First-principles data

| crystal | symmetry | case | functional | theoretical band gap [eV] | experiment |
|---|---|---|---|---|---|
| Ge3As4 | I-43d | - | DFT-r2SCAN | 0.0 | - |
| Ga4Te3Se3 | P1 | - | DD-RSH-CAM | 2.3 | - |
| tetragonal YOF | P4/nmm | +3% shear strain between [110] and [001] | DFT-HSE06 | 6.6 | unstrained YOF (R-3m): band gap = 7.2 eV (powder) |
| Ga2CuAu4Y | P4/mmm | - | DFT-HSE06 | 0.0 | - |
| WZnSrBaO6 | F-43m | - | r²SCAN0+SOC | 5.5 | WZnSrBaO6 (Fm-3m): band gap = 3.5 eV (powder, 295 K, diffuse reflectance) |
| AgCu3Cl4 | I-42m | (001) biaxial strain, ε = -0.8% | HSEsol | 2.1 | - |
| H3BOF4 | P-1 | under an applied pressure of 3 GPa | HSE06+D3(BJ) | 10.6 | - |
| Ti3HfN4 | I4/mmm | - | DFT (LDA) | 0.0 | - |
| IrCo2 | P-6m2 | in the Ru2Ir lattice | DFT-r2SCAN | 0.0 | - |
| delta-tungsten mononitride | P-6m2 | sheared by +3.6% between the [1-100] and [11-20] axes | DFT-HSE06 | 0.0 | - |
| 1T-manganese diselenide | P-3m1 | (0001) biaxial strain, ε = +1.5% | DFT-HSE06 | 0.0 | - |
| barium aluminate | P6322 | uniaxial strain ε = +1.5% along [1-100] | DFT-r2SCAN | 4.5 | unstrained BaAl2O4 (P63): band gap = 5.8 eV (approximate) |